According to DFT-LDA, matlockite-type neodymium oxychloride (remark: 4f levels left out) has a computed band gap of 4.37 eV. In the lab, NdOCl (P4/nmm) shows a band gap of 4.57 eV (nanostructure).

At the HSE06+D3 level, Tl2AlSe2Br (I-4m2) shows a computed band gap of 1.77 eV.

At the r2SCAN meta-GGA level, K5AlO4 (I222) shows a computed band gap of 2.26 eV.

According to HSE06 hybrid DFT, Li4OsO6 (C2/m) has a computed band gap of 2.15 eV.

According to HSE06 hybrid DFT, K2BaO2 (R-3m) has a computed band gap of 2.74 eV.

At the r2SCAN meta-GGA level, Na3SbS4 (sodium thioantimonate) (Cmc21) shows a computed band gap of 2.42 eV.

At the HSE06 hybrid DFT level, chalcopyrite copper aluminum disulfide shows a computed band gap of 3.15 eV. When CuAlS2 (I-42d) is measured, the band gap is 3.6 eV (chalcopyrite).

According to r2SCAN+rVV10, CsSrI3 (cesium strontium iodide) (Pm-3m) has a computed band gap of 4.23 eV.

According to HSE06 hybrid DFT, Ba2WS4Cl2 (C2) has a computed band gap of 2.44 eV.

At the r2SCAN+rVV10 level, CaF2 (calcium fluoride) (Fm-3m) shows a computed band gap of 7.97 eV. Experimentally, CaF2 (Fm-3m) has a band gap of 12.1 eV (bulk).

According to r2SCAN+rVV10, Cu3PS4 (copper thiophosphate) (P63mc) has a computed band gap of 0.75 eV.

At the r2SCAN+rVV10 level, KAgCa2Cl6 (Pmc21) shows a computed band gap of 4.09 eV.